First-principles data

According to Boltzmann equation in r2SCAN, BaIn2As2 (P2/m) has a wave-like tunneling fraction of the lattice thermal conductivity at 300 K from the Boltzmann transport equation with r2SCAN of 5.36 %, a lattice thermal conductivity anisotropy ratio κ_max/κ_min at 300 K (BTE, r2SCAN) of 1.71, a lowest directional κL at 300 K (r2SCAN, phonon BTE) of 1.92 W/(m K), an average phonon linewidth-to-frequency ratio at 300 K from the Boltzmann transport equation with r2SCAN of 1.23 % and an isotropic average of the lattice thermal conductivity tensor at 300 K (Boltzmann transport, r2SCAN meta-GGA) of 2.57 W/(m K). In experiments on SrY2O4 (Pnma), the thermal conductivity is 7.6 W/(m K) (polycrystal, 99% dense, 300 K, laser flash with DSC heat capacity). At the Boltzmann equation in r2SCAN level, CaFe2O4-type strontium yttrium oxide shows a wave-like tunneling fraction of the lattice thermal conductivity at 300 K from the Boltzmann transport equation with r2SCAN of 10.72 %, a lattice thermal conductivity anisotropy ratio κ_max/κ_min at 300 K (BTE, r2SCAN) of 2.43, a lowest directional κL at 300 K (r2SCAN, phonon BTE) of 2.92 W/(m K), an average phonon linewidth-to-frequency ratio at 300 K from the Boltzmann transport equation with r2SCAN of 2.41 %, an isotropic average of the lattice thermal conductivity tensor at 300 K (Boltzmann transport, r2SCAN meta-GGA) of 4.38 W/(m K) and an average lattice thermal conductivity at 300 K for a grain size of 20 nm (r2SCAN) of 2.43 W/(m K). According to Boltzmann equation in r2SCAN+rVV10, Cd2Sn2As3P (C2, monoclinic) has a wave-like tunneling fraction of the lattice thermal conductivity at 300 K from the Boltzmann transport equation with r2SCAN of 1.00 %, a lattice thermal conductivity anisotropy ratio κ_max/κ_min at 300 K (BTE, r2SCAN) of 1.10, a lowest directional κL at 300 K (r2SCAN, phonon BTE) of 7.80 W/(m K), a r2SCAN+vdW average phonon linewidth-to-frequency ratio at 300 K of 1.3 % and an isotropic average of the lattice thermal conductivity tensor at 300 K (Boltzmann transport, r2SCAN meta-GGA) of 8.20 W/(m K). At the Boltzmann equation in r2SCAN+rVV10 level, Mg2GeS4 (Pnma, orthorhombic) shows a wave-like tunneling fraction of the lattice thermal conductivity at 300 K from the Boltzmann transport equation with r2SCAN of 7.24 %, a lattice thermal conductivity anisotropy ratio κ_max/κ_min at 300 K (BTE, r2SCAN) of 1.84, a lowest directional κL at 300 K (r2SCAN, phonon BTE) of 3.41 W/(m K), an average phonon linewidth-to-frequency ratio at 300 K from the Boltzmann transport equation with r2SCAN of 1.59 % and an average κ_lat (r2SCAN+vdW, 300 K) of 4.8 W/(m K). When GeS (Pnma) is measured, the thermal conductivity is 2 W/(m K) (single crystal, 298 K, approximate). At the Boltzmann equation in r2SCAN+D4 level, orthorhombic germanium monosulfide shows a wave-like tunneling fraction of the lattice thermal conductivity at 300 K from the Boltzmann transport equation with r2SCAN of 2.00 %, an isotropic average of the lattice thermal conductivity tensor at 300 K (Boltzmann transport, r2SCAN meta-GGA) of 5.64 W/(m K), a r2SCAN+vdW average phonon linewidth-to-frequency ratio at 300 K of 1.2 %, a lowest directional κL at 300 K (r2SCAN, phonon BTE) of 1.83 W/(m K) and a lattice thermal conductivity anisotropy κ_max/κ_min at 300 K (dispersion-corrected r2SCAN) of 5.93. In the lab, Sc2O3 (bixbyite, Ia-3) shows a thermal conductivity of 16.5 W/(m K) (303 K, undoped). According to Boltzmann equation in r2SCAN, scandium oxide (R-3c, rhombohedral) has a wave-like tunneling fraction of the lattice thermal conductivity at 300 K from the Boltzmann transport equation with r2SCAN of 3.11 %, a lattice thermal conductivity anisotropy ratio κ_max/κ_min at 300 K (BTE, r2SCAN) of 1.00, a lowest directional κL at 300 K (r2SCAN, phonon BTE) of 15.53 W/(m K), an average phonon linewidth-to-frequency ratio at 300 K from the Boltzmann transport equation with r2SCAN of 1.39 % and an isotropic average of the lattice thermal conductivity tensor at 300 K (Boltzmann transport, r2SCAN meta-GGA) of 15.54 W/(m K). According to Boltzmann equation in r2SCAN, Sc4GeTe4 (C2/m, monoclinic) has a wave-like tunneling fraction of the lattice thermal conductivity at 300 K from the Boltzmann transport equation with r2SCAN of 2.52 % and an average phonon linewidth-to-frequency ratio at 300 K from the Boltzmann transport equation with r2SCAN of 1.18 %. According to Boltzmann equation in r2SCAN, Cu2Ga2SeS3 (C2) has a wave-like tunneling fraction of the lattice thermal conductivity at 300 K from the Boltzmann transport equation with r2SCAN of 1.39 %, a lattice thermal conductivity anisotropy ratio κ_max/κ_min at 300 K (BTE, r2SCAN) of 1.22, a lowest directional κL at 300 K (r2SCAN, phonon BTE) of 8.20 W/(m K), an average phonon linewidth-to-frequency ratio at 300 K from the Boltzmann transport equation with r2SCAN of 2.49 % and a r2SCAN direction-averaged lattice thermal conductivity κL at 300 K of 9.2 W/(m K). According to Boltzmann equation in r2SCAN+rVV10, FeNbTe3 (P21/m, monoclinic) has a wave-like tunneling fraction of the lattice thermal conductivity at 300 K from the Boltzmann transport equation with r2SCAN of 1.60 % and a r2SCAN+vdW average phonon linewidth-to-frequency ratio at 300 K of 1.2 %. According to Boltzmann equation in r2SCAN+rVV10, CaCd2Se3 (Imm2, orthorhombic) has a wave-like tunneling fraction of the lattice thermal conductivity at 300 K from the Boltzmann transport equation with r2SCAN of 4.65 %, a lattice thermal conductivity anisotropy ratio κ_max/κ_min at 300 K (BTE, r2SCAN) of 1.81, a lowest directional κL at 300 K (r2SCAN+vdW) of 1.61 W/(m K), an average phonon linewidth-to-frequency ratio at 300 K from the Boltzmann transport equation with r2SCAN of 2.86 % and an isotropic average of the lattice thermal conductivity tensor at 300 K (Boltzmann transport, r2SCAN meta-GGA) of 2.08 W/(m K). According to Boltzmann equation in r2SCAN, Ca3Al2P4 (C2/c, monoclinic) has a wave-like tunneling fraction of the lattice thermal conductivity at 300 K from the Boltzmann transport equation with r2SCAN of 13.07 %, a lattice thermal conductivity anisotropy ratio κ_max/κ_min at 300 K (BTE, r2SCAN) of 1.32, a lowest directional κL at 300 K (r2SCAN, phonon BTE) of 2.21 W/(m K), an average phonon linewidth-to-frequency ratio at 300 K from the Boltzmann transport equation with r2SCAN of 1.97 % and a r2SCAN direction-averaged lattice thermal conductivity κL at 300 K of 2.55 W/(m K). Experiment gives CuAlTe2 (I-42d) a thermal conductivity of 5.6 W/(m K) (300 K, less the electrons' part). According to Boltzmann equation in r2SCAN+rVV10, copper aluminum ditelluride (I-42d, tetragonal) has a wave-like tunneling fraction of the lattice thermal conductivity at 300 K from the Boltzmann transport equation with r2SCAN of 1.00 %, a lattice thermal conductivity anisotropy ratio κ_max/κ_min at 300 K (BTE, r2SCAN) of 1.03, a lowest directional κL at 300 K (r2SCAN, phonon BTE) of 10.71 W/(m K), an average phonon linewidth-to-frequency ratio at 300 K from the Boltzmann transport equation with r2SCAN of 0.95 % and an isotropic average of the lattice thermal conductivity tensor at 300 K (Boltzmann transport, r2SCAN meta-GGA) of 10.94 W/(m K). In experiments on ZrSiO4 (I41/amd), the thermal conductivity is 0.05 W/(cm K) (zircon, ceramic). At the Boltzmann equation in r2SCAN level, zircon (ZrSiO4) shows a wave-like tunneling fraction of the lattice thermal conductivity at 300 K from the Boltzmann transport equation with r2SCAN of 2.00 %, a lattice thermal conductivity anisotropy ratio κ_max/κ_min at 300 K (BTE, r2SCAN) of 1.20, a r2SCAN phonon thermal conductivity κph in the direction of poorest heat conduction at 300 K of 20.2 W/(m K), an average phonon linewidth-to-frequency ratio at 300 K from the Boltzmann transport equation with r2SCAN of 0.90 % and an isotropic average of the lattice thermal conductivity tensor at 300 K (Boltzmann transport, r2SCAN meta-GGA) of 21.52 W/(m K). According to Boltzmann equation in r2SCAN, AlSiO3 (P-31m) has a wave-like tunneling fraction of the lattice thermal conductivity at 300 K from the Boltzmann transport equation with r2SCAN of 1.02 %, a κph anisotropy (most conductive over least conductive direction) at T = 300 K in r2SCAN of 1.5, a r2SCAN phonon thermal conductivity κph in the direction of poorest heat conduction at 300 K of 45.72 W/(m K), a mode-averaged phonon linewidth normalized by frequency at 300 K with the r2SCAN meta-GGA of 0.5 % and an isotropic average of the lattice thermal conductivity tensor at 300 K (Boltzmann transport, r2SCAN meta-GGA) of 61.02 W/(m K). According to Boltzmann equation in r2SCAN, Y3ScS6 (R3, rhombohedral) has a wave-like tunneling fraction of the lattice thermal conductivity at 300 K from the Boltzmann transport equation with r2SCAN of 4.00 %, a lattice thermal conductivity anisotropy ratio κ_max/κ_min at 300 K (BTE, r2SCAN) of 1.21, a lowest directional κL at 300 K (r2SCAN, phonon BTE) of 4.08 W/(m K), an average phonon linewidth-to-frequency ratio at 300 K from the Boltzmann transport equation with r2SCAN of 1.70 % and a r2SCAN direction-averaged lattice thermal conductivity κL at 300 K of 4.37 W/(m K). According to Boltzmann equation in r2SCAN, ZnInPS (R3m, rhombohedral) has a wave-like tunneling fraction of the lattice thermal conductivity at 300 K from the Boltzmann transport equation with r2SCAN of 0.55 %, a lattice thermal conductivity anisotropy ratio κ_max/κ_min at 300 K (BTE, r2SCAN) of 1.22, a lowest directional κL at 300 K (r2SCAN, phonon BTE) of 12.29 W/(m K), an average phonon linewidth-to-frequency ratio at 300 K from the Boltzmann transport equation with r2SCAN of 2.02 % and a r2SCAN direction-averaged lattice thermal conductivity κL at 300 K of 13.2 W/(m K).